## alpha-GeSe
PBE0@PBE results
theoretical band gap: 1.87 eV
measured: band gap 1.2 eV (optical)

## Zr2TiN3 (space group P-3m1), (10-10) surface, 5.5 Å film
DFT (PBE) results
theoretical band gap: 0.00 eV

## monoclinic GeSiN2O (space group Cc, #9)
HSE06 hybrid DFT results
theoretical band gap: 5.50 eV

## beta-Si3N4(0001) surface, 7.3 Å thick layer
HSE06@PBE results
theoretical band gap: 3.26 eV
measured: bulk Si3N4 (amorphous): band gap 5.0 eV (stoichiometric)

## ordered GaTe0.25Se0.25S0.5, free-standing 2D crystal
HSE06@PBE results
theoretical band gap: 2.16 eV

## rhombohedral TlBiTe2(10-10) surface (space group R-3m, #166), 6.6 Å thick layer
HSE03 results
remark: doubtful: the step to a band edge, which was taken from another method's bands, may not hold here
theoretical band gap: 0.29 eV

## chalcopyrite In0.5Ga0.5P(110) surface, 4.0 Å thick layer
HSE06@PBE results
theoretical band gap: 2.50 eV
measured: bulk In0.5Ga0.5P (alloy, F-43m): band gap 1.98 eV

## triclinic ordered Al1.25In0.75O3 (space group P1, #1)
HSE06@PBE results
theoretical band gap: 4.56 eV

## rhombohedral GaAlO3 (space group R3m, #160), free-standing 2D crystal, thickness of 2 layers
MS2 results
theoretical band gap: 0.00 eV
measured: GaAlO3 (alloy, R-3c): band gap 6.45 eV (film, XPS energy-loss onset)

## monoclinic BaSnS2(010) surface (space group P2_1/c, #14), 18.0 Å thick layer
HSE06@PBE results
theoretical band gap: 2.35 eV
measured: bulk BaSnS2 (monoclinic, P21/c): band gap 2.4 eV

## rhombohedral ordered GaTe0.5Se0.5 (space group R3m, #160), free-standing 2D crystal, thickness of 2 layers
PW91 results
theoretical band gap: 0.92 eV
measured: GaTe0.5Se0.5 (alloy, monoclinic, C2/m): band gap 1.8 eV (nanostructure, photoluminescence)

## monoclinic ordered Ge0.5Sn0.5O2(001) surface (space group P2_1/c, #14), 7.7 Å thick layer
HSE06@PBE results
theoretical band gap: 2.80 eV

## orthorhombic MgSn3O4 (space group Amm2, #38)
PBE+D3(BJ) results
theoretical band gap: 0.83 eV

## 1T-HfSe2 (space group P-3m1)
PBE+D3(BJ) results
theoretical band gap: 0.27 eV
measured: band gap 1.1 eV

## CdZnSSe (space group R3m), (11-20) surface, 8.1 Å film
PW91 results
theoretical band gap: 1.83 eV
measured: Cd0.5Zn0.5S0.5Se0.5 (wurtzite, P63mc): band gap 2.43 eV (film, 300 K, optical transmission)

## rhombohedral ordered Si0.5Ge0.25Sn0.25(11-20) surface (space group R3m, #160), d_slab = 6.2 Å, hydrogen termination
DFT-LDA results
theoretical band gap: 1.41 eV

## orthorhombic SnSi5(010) surface (space group Imm2, #44), d_slab = 5.9 Å, hydrogen termination
HSE06@PBE results
theoretical band gap: 1.80 eV

## monoclinic RbK5Cl6(010) surface (space group C2/m, #12), 6.7 Å thick layer
HSE06@PBE results
theoretical band gap: 5.36 eV

## tetragonal ordered LiZnAs0.5P0.5 (space group P-4m2, #115)
DFT (PBEsol) results
theoretical band gap: 0.84 eV

## orthorhombic LaCuPt4 (space group Cmmm, #65)
DFT (PBE) results
theoretical band gap: 0.00 eV

## cubic YSn3(111) surface (space group Pm-3m, #221), 10.6 Å thick layer
PBEsol+SOC results
theoretical band gap: 0.00 eV

## wurtzite AlN(10-10) surface (space group P6_3mc, #186), 10.8 Å thick layer
PBEsol+D3(BJ) results
theoretical band gap: 2.64 eV
measured: bulk AlN (2H, P63mc): band gap 6.2 eV (300 K)

## zinc-blende InP (space group F-43m)
GW (G0W0 from PBE) results
theoretical band gap: 0.84 eV
measured: band gap 1.34 eV (zincblende, 300 K, direct)

## vacancy-ordered double perovskite Rb2SnBr6 (space group Fm-3m), (111) surface, 12.7 Å film
DFT-LDA results
theoretical band gap: 1.36 eV

## trigonal ordered CdSe0.5Te0.5(11-20) surface (space group P3m1, #156), 6.8 Å thick layer
DFT-LDA results
theoretical band gap: 1.85 eV

## rhombohedral BiSbTe3 (space group R3m, #160), free-standing 2D crystal, thickness of 2 layers
PBE+D3(BJ) results
theoretical band gap: 0.45 eV

## orthorhombic CdPdO2(110) surface (space group Pmna, #53), 7.0 Å thick layer
HSEsol results
theoretical band gap: 1.75 eV

## wurtzite MgTe(10-10) surface (space group P6_3mc, #186), 8.0 Å thick layer
HSE06@PBE results
theoretical band gap: 3.24 eV
measured: bulk MgTe (β, wurtzite, P63mc): band gap 3.49 eV (direct)

## Ag2HgSiTe4 (space group I-42m), (100) surface, 12.6 Å film
rev-vdW-DF2 results
theoretical band gap: 0.87 eV

## tetragonal HfSiTe (space group P4/nmm, #129)
RPBE results
theoretical band gap: 0.00 eV

## rhombohedral CdCo2Sb2P6O24 (space group R-3, #148)
DFT (PBE) results
theoretical band gap: 0.15 eV

## anatase TiO2 (space group I41/amd), (100) surface, 3.8 Å film
optB88-vdW results
theoretical band gap: 2.59 eV
measured: bulk TiO2 (anatase, I41/amd): band gap 3.23 eV